First-principles data

We ran PW91 on Sr2ZrRuO6 [I4/m] (remark: doubtful: it includes the strain energy of another functional's geometry) and found that its E_f is -2.66 eV atom⁻¹.
We ran PW91+U on Sr2GaMnO5F [Pmmm] (remark: not the ground state) and found that its calculated band-gap energy is 0.00 eV.
When SnO2 [P6222] is calculated with PET-MAD-S 1.6+D3(BJ) (machine-learned potential), the minimum optical phonon frequency ω_min at the Γ point (imaginary modes negative) is -108.1 1/cm.
When Fe2Co3Ag3 [P4mm] (uniaxially strained by +2.4% along [100]) is calculated with PBE, the unit-cell parameter c is 7.150 angstrom, the crystal density is 9.090 g/cm^3, the mean NN distance is 2.528 angstrom, the shortest Co nearest-neighbour distance is 2.389 angstrom, the longest Co–neighbour distance in the first coordination sphere is 2.797 angstrom and the mean transverse strain ε_trans is -0.918 %.
When CuGaSTe [Pmm2] is calculated with PBEsol, the energy per atom referenced to the I212121 atomic arrangement is 8.767 meV/atom.
We ran PBEsol on BiNbTe4 [Imma] ((010) biaxial strain, ε = +0.5%) and found that its strain energy is 0.191 meV/atom and its average in-plane stress (tensile positive) is 0.209 GPa.
We ran MACE-MPA-0 (machine-learned potential) on W2Mo3N5 [P-6m2] and found that its volume is 9.9 Å³ per atom.
We ran PBEsol on V2FeAu [P4/mmm] (8 GPa) (remark: doubtful) and found that its magnetic moment per atom is 0.16 Bohr magnetons per atom.
We ran PET-OMat-S (machine-learned potential) on CrTaN2 [R-3m] and found that its E_f is -0.71 eV atom⁻¹.
We ran LDA on Mo6AlSi [Pm-3] and found that its electronic DOS in a window of about ±0.2 eV centered on the Fermi energy is 0.483 states/eV per atom.
We ran HSE06 on CaAgAs [P63/mmc] and found that its calculated min. direct gap is 0.432 eV.
When LiCuPbN2 [P-4m2] is calculated with PBEsol, the minimum optical phonon frequency ω_min at the Γ point (imaginary modes negative) is -35.36 1/cm.
We ran PET-OMat-S (machine-learned potential) on Ge3Hf3N8 [Pm] and found that its minimum optical phonon frequency ω_min at the Γ point (imaginary modes negative) is -99.51 1/cm.
We ran PBE on LuY [Pm-3m] and found that its volume is 31.2 Å³ per atom.
When HfRuSi4 [Amm2] (at 4 GPa) is calculated with PBE (remark: doubtful), the electronic DOS in a window of about ±0.2 eV centered on the Fermi energy is 0.139 states/eV per atom.
When PdTe2 [P-3m1] is calculated with LDA (VWN), the electronic DOS in a window of about ±0.2 eV centered on the Fermi energy is 0.484 states/eV per atom and the ⟨vF⟩ is 6.773 10⁵ m/s.
We ran PBE on HfS2 [Fd-3m] ((111) biaxial strain, ε = +2%) and found that its reciprocal of the direction-averaged inverse hole effective mass is 0.512 m_0, its strain energy is 5.524 meV/atom and its average in-plane stress (tensile positive) is 1.932 GPa.
We ran PET-OMat-S (machine-learned potential) on Si2GeN4 [P1] (uniaxially strained by +0.5% along [010]) and found that its strain energy is 0.240 meV/atom and its uniaxial stress (tension positive) is 1.370 GPa.
When NaCl-type ThN is calculated with MACE-MPA-0 (machine-learned potential) (remark: without LO-TO splitting), the highest-frequency Γ mode without LO–TO splitting is 277 1/cm.
We ran PBEsol on rhombohedral CsGeI3 ((11-20) biaxial strain, ε = -0.5%) (remark: doubtful) and found that its average ε∞ is 8.191 and its mean long-wavelength refractive index is 2.862.
When wurtzite AlP [P63mc] is calculated with r2SCAN+D3(BJ), the volume is 20.3 Å³ per atom.
We ran r2SCAN on a sheet of NbSe2 and found that its minimum optical phonon frequency ω_min at the Γ point (imaginary modes negative) is 129.3 1/cm.
We ran r2SCAN+D3(BJ) on In4Ga4SSe7 [Pm] (uniaxially strained by -1.2% along [010]) and found that its volume is 26.4 Å³ per atom.
In experiments on Pt (Fm-3m), the C11 is 346.7 GPa (single crystal, 300 K), the Poisson's ratio is 0.377 and the longitudinal speed of sound is 3.96 km/s (polycrystal, 293 K). We ran PBEsol on face-centered cubic Pt (remark: doubtful) and found that its elastic stiffness c11 is 360.5 GPa, its νH is 0.392 and its longitudinal wave speed cL in a polycrystal is 4.201 km/s.
When ScAl2B5As8 [Cm] is calculated with r2SCAN, the average As-site bond length (first coordination sphere) is 2.210 angstrom.
As measured, PAsO4 (Pnma) has a = 8.431, b = 5.023, c = 7.204 Å (diffraction, on the paper's own axes). When PAsO4 [Pnma] ((100) biaxial strain, ε = -2%) is calculated with r2SCAN+D3(BJ), the lattice parameter a is 8.459 angstrom, the lattice parameter b is 4.933 angstrom, the unit-cell parameter c is 6.973 angstrom, the crystal density is 3.878 g/cm^3, the mean NN distance is 1.572 angstrom and the shortest P nearest-neighbour distance is 1.479 angstrom.
We ran PET-OMat-S (machine-learned potential) on IrPdSi2 [Pmm2] (remark: doubtful: it relaxed to a cell whose proportions differ from the given one's by over 8%) and found that its isotropic shear modulus μ (Hill approximation) is 55.31 GPa, its modulus of elasticity (Hill average) is 150.7 GPa, its νH is 0.362, its longitudinal wave speed cL in a polycrystal is 4.962 km/s, its transverse acoustic velocity vT in polycrystalline form is 2.306 km/s and its Debye temperature derived from elastic moduli is 319.6 K.
We ran PBEsol on Cs2SiP2 [Ibam] (uniaxially strained by -0.5% along [010]) and found that its calculated band-gap energy is 1.23 eV.
We ran CHGNet 0.3.0 (machine-learned potential) on CoNiO3 [R-3] ((0001) biaxial strain, ε = -4.5%) and found that its volume is 9.1 Å³ per atom.
We ran B3LYP on SnOS [P213] (+3% strain along [110], no Poisson relaxation) and found that its calculated band-gap energy is 0.82 eV.
When CuCo2Ni [Pmm2] is calculated with PBE, the magnetic moment per atom is 1.02 Bohr magnetons per atom.
Experiment gives HfZn2 (Fd-3m) a = 7.32 Å (diffraction). We ran PBEsol on C15 HfZn2 [Fd-3m] and found that its crystal density is 10.85 g/cm^3, its mean NN distance is 2.705 angstrom, its lattice parameter a is 7.234 angstrom and its mean bond length between the Zn site and its 6 nearest neighbours is 2.558 angstrom.